Calculated properties

Formula  Symmetry  System  Method  Remark  Result  measured
monoclinic Ba$_2$LaSbO$_6$  C2/m  Sb-site Bi (Bi$_{Sb}$), 1 out of 4  DD-r2SCANH  -  computed largest eigenvalue gap in the neighborhood of the Fermi level 5.027 eV; computed gap between the highest occupied and lowest unoccupied levels 5.027 eV  -
wurtzite magnesium selenide  -  -  HSE06  -  computed largest eigenvalue gap in the neighborhood of the Fermi level 3.651 eV; computed gap between the highest occupied and lowest unoccupied levels 3.651 eV  MgSe (zincblende, F-43m): band gap = 4.0 eV
orthorhombic SrV$_3$O$_7$  Pmmn  vanadium-site Al (Al$_{V}$) (9-fold site), 1 out of 12  r2SCAN  -  computed largest eigenvalue gap in the neighborhood of the Fermi level 1.214 eV; computed gap between the highest occupied and lowest unoccupied levels 0.000 eV  -
HfSnS$_4$  -  nanosheet  GW (G₀W₀@r2SCAN)  -  computed largest eigenvalue gap in the neighborhood of the Fermi level 2.780 eV; computed gap between the highest occupied and lowest unoccupied levels 2.780 eV  -
orthorhombic BaIn$_2$S$_2$Se$_2$  Cccm  S-site P (P$_{S}$), 1 out of 8  SCAN+rVV10  doubtful  computed largest eigenvalue gap in the neighborhood of the Fermi level 1.326 eV  -
rhombohedral InGa$_3$Al$_3$N$_7$  R3m  -  DD-PBE0  -  computed largest eigenvalue gap in the neighborhood of the Fermi level 2.521 eV; computed gap between the highest occupied and lowest unoccupied levels 2.521 eV  -
ScZnGaO4  Imma  -  HISS  -  computed largest eigenvalue gap in the neighborhood of the Fermi level 5.486 eV; computed gap between the highest occupied and lowest unoccupied levels 5.486 eV  -
monoclinic Hf$_3$GeO$_8$  P2/m  -  HSE06  -  computed largest eigenvalue gap in the neighborhood of the Fermi level 4.329 eV; computed gap between the highest occupied and lowest unoccupied levels 4.329 eV  -
tetragonal B$_2$CS  I-42d  B-site Ga (Ga$_{B}$), 1 out of 32  HSE06  -  computed largest eigenvalue gap in the neighborhood of the Fermi level 2.133 eV; computed gap between the highest occupied and lowest unoccupied levels 2.133 eV  -
triclinic Sr$_2$SbSnAs  P-1  neutral Sn vacancy (V$_{Sn}$), supercell size: 30 atoms  HSE06  -  computed largest eigenvalue gap in the neighborhood of the Fermi level 0.648 eV; computed gap between the highest occupied and lowest unoccupied levels 0.648 eV  -
tetragonal silver aluminum ditelluride (AgAlTe$_2$)  I-42d  Ag-site Na (Na$_{Ag}$), 1 out of 8  HSE06  -  computed largest eigenvalue gap in the neighborhood of the Fermi level 2.164 eV; computed gap between the highest occupied and lowest unoccupied levels 2.164 eV  undoped AgAlTe2 (chalcopyrite, I-42d): band gap = 2.27 eV (direct)
monoclinic ScInZnSe$_3$  P2$_1$/m  -  HSE06  -  computed largest eigenvalue gap in the neighborhood of the Fermi level 1.536 eV; computed gap between the highest occupied and lowest unoccupied levels 1.536 eV  -
triclinic RbMnO$_2$  P-1  O-site S (S$_{O}$) (site 4 of 6), 1 out of 12  HSE06  not the ground state  computed largest eigenvalue gap in the neighborhood of the Fermi level 2.743 eV; computed gap between the highest occupied and lowest unoccupied levels 2.743 eV; net spin magnetic moment per cell 24 μ_B; largest local spin magnetic moment μ$_{spin}$ 3.454 μ_B  -
Mg2SeI2  -  Cl substituting for Se in a sheet, 1 in 9  HISS  -  computed largest eigenvalue gap in the neighborhood of the Fermi level 3.818 eV; largest local spin magnetic moment μ$_{spin}$ 0.035 μ_B  -
Pd$_3$V$_2$S$_8$  -  S-site P (P$_{S}$) (3-fold site) in a sheet, with 3.12% phosphorus  HISS  doubtful: the cells may differ in a second way, such as a distortion that only some of them made, so their differences needn't come from the stated change  computed largest eigenvalue gap in the neighborhood of the Fermi level 1.867 eV; computed gap between the highest occupied and lowest unoccupied levels 1.867 eV; net spin magnetic moment per cell 1 μ_B  -
GaAl3P2As2  Amm2  neutral P-on-Ga antisite, 32-atom cell  HSE06  -  computed largest eigenvalue gap in the neighborhood of the Fermi level 0.629 eV; computed gap between the highest occupied and lowest unoccupied levels 0.000 eV  -
rhombohedral In$_5$Ga$_2$As$_7$  R3m  neutral As vacancy (V$_{As}$) (site 3 of 7), supercell size: 42 atoms  HSE06  -  computed largest eigenvalue gap in the neighborhood of the Fermi level 0.242 eV; computed gap between the highest occupied and lowest unoccupied levels 0.000 eV  -
monoclinic Al$_8$PAs$_5$Sb$_2$  Pm  neutral Sb antisite on the As site (Sb$_{As}$) (site 4 of 5), supercell size: 48 atoms  RS-DDH  -  computed largest eigenvalue gap in the neighborhood of the Fermi level 1.514 eV; computed gap between the highest occupied and lowest unoccupied levels 1.514 eV  -
Ba3RhC3N3  P63/m  B substituting for C, 1 in 12  r2SCAN  doubtful: the moment doesn't fit the electron count, so bands are partly filled on this k-mesh  computed largest eigenvalue gap in the neighborhood of the Fermi level 0.391 eV; computed gap between the highest occupied and lowest unoccupied levels 0.000 eV  -
Sn5O6  P21/c  N substituting for O (site 3 of 3), 8.33% N  TASK  -  computed largest eigenvalue gap in the neighborhood of the Fermi level 1.721 eV; computed gap between the highest occupied and lowest unoccupied levels 0.000 eV  -
triclinic Ag$_2$MnCl$_5$  P1  neutral Mn antisite on the Ag site (Mn$_{Ag}$) (4-fold site), supercell size: 32 atoms  HSE06  doubtful  computed largest eigenvalue gap in the neighborhood of the Fermi level 1.285 eV  -
hexagonal Hg$_3$AsS$_4$Cl  P6$_3$mc  -  TASK  -  computed largest eigenvalue gap in the neighborhood of the Fermi level 2.523 eV; computed gap between the highest occupied and lowest unoccupied levels 2.523 eV  optical gap = 2.41 eV (taken as an indirect gap, at room temperature, from a Tauc plot of absorption, on a single crystal)
monoclinic V$_2$Si$_2$O$_7$  C2/m  -  HSE06  doubtful  computed largest eigenvalue gap in the neighborhood of the Fermi level 2.808 eV  -
orthorhombic potassium metaniobate (KNbO$_3$)  Amm2  -  HSEsol  -  computed largest eigenvalue gap in the neighborhood of the Fermi level 3.372 eV; computed gap between the highest occupied and lowest unoccupied levels 3.372 eV  -
monoclinic mercuric cyanamide (HgCN$_2$)  P2$_1$/c  -  HSE06  -  computed largest eigenvalue gap in the neighborhood of the Fermi level 3.245 eV; computed gap between the highest occupied and lowest unoccupied levels 3.245 eV  -
Cs2RbAlCl6  Fm-3m  K substituting for Rb, 1 in 4  revPBE0  -  computed largest eigenvalue gap in the neighborhood of the Fermi level 6.710 eV; computed gap between the highest occupied and lowest unoccupied levels 6.710 eV  -
orthorhombic beryllium silicon nitride  -  Be-site Se (Se$_{Be}$), with 6.25% selenium  HSE06  -  computed largest eigenvalue gap in the neighborhood of the Fermi level 3.234 eV; computed gap between the highest occupied and lowest unoccupied levels 3.234 eV  -
γ-gallium monoselenide  R3m  Se-site Rh (Rh$_{Se}$) (site 2 of 2), 1 out of 14  HSE06  -  computed largest eigenvalue gap in the neighborhood of the Fermi level 1.345 eV; computed gap between the highest occupied and lowest unoccupied levels 0.000 eV  undoped GaSe (R3m): band gap = 2.0 eV
Mg2Cd3HgTe6  P-4m2  -  LDA  -  computed largest eigenvalue gap in the neighborhood of the Fermi level 0.612 eV; computed gap between the highest occupied and lowest unoccupied levels 0.612 eV  -
triclinic Tl$_2$GeSe$_3$  P-1  -  HSE06  -  computed largest eigenvalue gap in the neighborhood of the Fermi level 1.782 eV; computed gap between the highest occupied and lowest unoccupied levels 1.782 eV  band gap = 1.7 eV (triclinic)
β′-molybdic anhydride  -  -  DD-RSH-CAM  -  computed largest eigenvalue gap in the neighborhood of the Fermi level 3.168 eV; computed gap between the highest occupied and lowest unoccupied levels 3.168 eV  MoO3 (α, orthorhombic, Pnma): optical gap = 3.1 eV (powder, 298 K, approximate, UV-Vis diffuse reflectance)
trigonal TiPtS$_4$  P-3m1  -  HSE06+D3(BJ)  -  computed largest eigenvalue gap in the neighborhood of the Fermi level 0.707 eV; computed gap between the highest occupied and lowest unoccupied levels 0.707 eV  -